Computed values

We ran PBEsol on spinel Zn2SnO4 (space group Fd-3m) and found that its average volume per atom is 11.6 Å³/atom.
We ran PET-MAD-S 1.6+D3(BJ) (machine-learned potential) on Ga4AlP2Sb3 (space group P1) and found that its average volume per atom is 24.8 Å³/atom.
When Ga2Al3As2Sb3 (space group Cm) is calculated with PBE, the average volume per atom is 27.4 Å³/atom.
We ran SevenNet-0 (machine-learned potential) on HfNi2Si2 (space group I4/mmm) and found that its average volume per atom is 13.6 Å³/atom.
We ran GFN1-xTB (tight binding) on cubic AlP and found that its average volume per atom is 21.5 Å³/atom.
We ran PET-OMat-S (machine-learned potential) on YAlIn2N4 (space group Cmmm) and found that its average volume per atom is 12.3 Å³/atom.
We ran PBEsol on Mg3ZnS4 (space group Pm-3m) and found that its average volume per atom is 17.0 Å³/atom.
We ran PBE+D3(BJ) on HfPtS4 (space group P2/m) and found that its average volume per atom is 19.7 Å³/atom.
When MoW2C3 (space group R32) is calculated with PET-MAD-S 1.6 (machine-learned potential), the average volume per atom is 10.5 Å³/atom.
We ran PET-OMat-S (machine-learned potential) on Hf2NbN3 (space group Immm) and found that its average volume per atom is 11.5 Å³/atom.
When Bi3SbS2Se4 (space group Cm) is calculated with r2SCAN+D3(BJ), the average volume per atom is 27.5 Å³/atom.
We ran PET-OMat-S (machine-learned potential) on LiMnPO4 (space group I-4) and found that its average volume per atom is 13.0 Å³/atom. In the lab, LiMnPO4 (Pnma) shows a volume of 10.81 Å³/atom (diffraction).
We ran PET-OMat-S (machine-learned potential) on Ta4AsP3 (space group Cm) and found that its average volume per atom is 16.3 Å³/atom.
When ZrP2 (space group Pnma) is calculated with PBE, the average volume per atom is 16.8 Å³/atom. Measurements on ZrP2 (Pnma) find a volume of 16.69 Å³/atom (diffraction).
When TaNbTi6Si8 (space group Fmmm) is calculated with revPBE, the average volume per atom is 15.3 Å³/atom.
When BiSbN2F2 (space group C2/c) is calculated with LDA, the average volume per atom is 14.4 Å³/atom.
When In5PAs4 (space group R3m) is calculated with r²SCAN, the average volume per atom is 27.9 Å³/atom.
We ran PET-OMAD-S (machine-learned potential) on KAu4SnGe (space group Ima2) and found that its average volume per atom is 22.0 Å³/atom.
We ran PBEsol+D3 on NaCl-type BaSe and found that its average volume per atom is 34.6 Å³/atom. As measured, it has a volume of 35.94 Å³/atom (diffraction).
When Rb2Au2I5Cl (space group Cm) is calculated with PBEsol, the average volume per atom is 37.4 Å³/atom.
We ran PBEsol on SnGe2Si9 (space group P31m) and found that its average volume per atom is 21.4 Å³/atom.
When AgAuPb8 (space group C222) is calculated with PBE+D3(BJ), the average volume per atom is 29.0 Å³/atom.
We ran RPBE on hexagonal GeO2 and found that its average volume per atom is 15.1 Å³/atom. In experiments on it, the volume is 13.54 Å³/atom (298 K, diffraction).
We ran rigid-ion Morse (force field) on cuprite (Cu2O) and found that its average volume per atom is 13.0 Å³/atom. As measured, it has a volume of 12.97 Å³/atom (diffraction).